formula  space group  measured  theory  result
FeVO3(OH)  Cc, No. 9  -  hybrid DFT (HSE06)  formation energy -1.92 eV per atom
CoMn2F6  P4_2/mnm, No. 136  -  r²SCAN+U  density 4.11 g/cm³; energy above competing phases 1 meV/atom
cesium hexabromotungstate(IV) (Cs2WBr6)  Fm-3m, No. 225  volume 34.34 Å³/atom (diffraction)  r²SCAN+rVV10  volume 33.6 Å³ per atom
YPdAs  Pnma, No. 62  -  DFT (r2SCAN)  volume 19.2 Å³ per atom